Benchmark for C18H8N4O2 (C2/m)

Volume. Calculations give 9.565 Å³/atom with r2SCAN+D3(BJ), 9.587 Å³/atom with rVV10, 9.858 Å³/atom with HSE06+D3, 9.39 Å³/atom with SevenNet-0+D3(BJ) (machine-learned potential), 8.96 Å³/atom with LDA, 9.47 Å³/atom with r2SCAN+rVV10, 9.766 Å³/atom with HSE06+D3(BJ), 9.366 Å³/atom with vdW-DF3-opt2, 9.673 Å³/atom with r2SCAN+D3(BJ)-ATM and 9.642 Å³/atom with r2SCAN+D4. Experiment gives 10.04 Å³/atom (296 K, diffraction).